Simulation summary

Calculations on a freestanding sheet of HfPtS2Se2 with PBE0@PBE yield a computed band gap of 1.92 eV.
Calculations on trigonal ordered In0.5Al0.5P in P3m1, trigonal (under biaxial strain of -2% in the (11-20) plane) with PBE0@PBE yield a computed band gap of 2.53 eV. In experiments on In0.5Al0.5P (zincblende random alloy, F-43m), the smallest direct gap is 2.6 eV (film, low-temperature optical absorption).
Calculations on Hf3Zr3O2 in C2 (+2% biaxial strain in the (001) plane, other dimensions held) with DFT (PBEsol) yield a computed band gap of 0.00 eV.
With DFT-LDA, we obtain for hexagonal NbW3S8 in P-6m2, hexagonal a computed band gap of 0.00 eV.
Calculations on Sn2SbVO6 in Pmm2 with DFT (PBE) yield a computed band gap of 0.00 eV.
Calculations on orthorhombic ordered Sn0.5Si0.5O2 in Cmmm, orthorhombic (-4.5% (100) biaxial strain, out-of-plane dimension fixed) with DFT (PBEsol) yield a computed band gap of 3.11 eV.
Calculations on SnSi4 in R3m (+1.5% biaxial strain in the (0001) plane) with HSEsol yield a computed band gap of 0.65 eV.
Calculations on rhombohedral ordered AlAs0.5Sb0.5 in R3m, rhombohedral (+1.6% (0001) biaxial strain, out-of-plane dimension fixed) with DFT (PBE) yield a computed band gap of 0.26 eV.